First-principles data

When orthorhombic BeO$_4$Zn$_3$ (Pmn2$_1$) is calculated with HSE, the volume is 10 Å³ per atom.
When tetragonal Ge$_6$N$_{11}$Y$_3$ (P4bm) is calculated with HSE, the volume is 13 Å³ per atom.
When tetragonal CdHg$_2$MgTe$_4$ (I-42m) is calculated with r²SCAN+rVV10, the volume is 34 Å³ per atom.
We ran r²SCAN+U on Bi2FeO6 (P42/mnm) and found that its volume is 13 Å³ per atom.
When trigonal Ni$_2$Te (P-3m1) is calculated with r²SCAN+rVV10, the volume is 17 Å³ per atom.
When tetragonal CuNi$_4$Zn$_3$ (I4/mmm) is calculated with r²SCAN, the volume is 11 Å³ per atom.
When hexagonal Ni$_3$Ti$_2$Zn (P6$_3$/mmc) is calculated with r²SCAN, the volume is 13 Å³ per atom.
We ran r²SCAN on orthorhombic MoNiTi$_3$ (Cmcm) and found that its volume is 15 Å³ per atom.
We ran HSE06+D3 on trigonal As$_2$LaLi$_3$ (P-3m1) and found that its volume is 18 Å³ per atom.
When orthorhombic AgLuSe$_2$ (P2$_1$2$_1$2$_1$) is calculated with r²SCAN+rVV10, the volume is 23 Å³ per atom.
When orthorhombic BiBrSe$_2$Sn (Pnma) is calculated with r²SCAN+rVV10, the volume is 31 Å³ per atom.
When triclinic Cd$_4$O$_{11}$Sn$_4$ (P1) is calculated with r²SCAN, the volume is 13 Å³ per atom.
We ran r²SCAN on Y5Te3 (Pnma) and found that its volume is 28 Å³ per atom.
When PdGa5 (I4/mcm) is calculated with GGA-PBEsol, the volume is 17 Å³ per atom. In experiments on PdGa5 (I4/mcm), the volume is 17.33 Å³/atom (diffraction).
When hexagonal AuIn$_3$Pd$_5$ (P6$_3$/mcm) is calculated with r²SCAN, the volume is 17 Å³ per atom.
We ran r²SCAN on In3O4 (Fd-3m) and found that its volume is 14 Å³ per atom.